Task: estimate the HSE06+D3 result for BiCuSeBr₂ (#63) (spin-paired calculation).
Answer: mean atomic volume 23.8 Å³/atom

Q: What does r2SCAN+rVV10 give for CuHgTeI (Pmma)?
A: The mean atomic volume is 30.8 Å³/atom.

Q: What does r2SCAN+U give for LiCoO2 (Pna21)?
A: The mean atomic volume is 10.8 Å³/atom.
Experimentally, LiCoO2 (R-3m) has a volume of 8.06 Å³/atom (diffraction).

Task: estimate the r2SCAN+D4 result for P₂IBrCl₆ (#8).
Answer: mean atomic volume 33.4 Å³/atom